PbS, 2D slab by HSE06@PBE => calculated smallest direct gap 2.096 eV
CdSnO3 in Cm, ε_biax = -1% in the (100) plane by HSE06@PBE => calculated smallest direct gap 1.905 eV; vs measured: unstrained CdSnO3 (Pnma): optical gap = 3.0 eV (at an unstated temperature)
LaCN2Cl in P21/m by HSE06 hybrid DFT => calculated smallest direct gap 5.156 eV
BaSrTi2O6 in P4mm by HSE03 => calculated smallest direct gap 3.084 eV; vs measured: BaSrTi2O6 (alloy, Pm-3m): smallest direct gap = 3.96 eV (film, optical transmittance)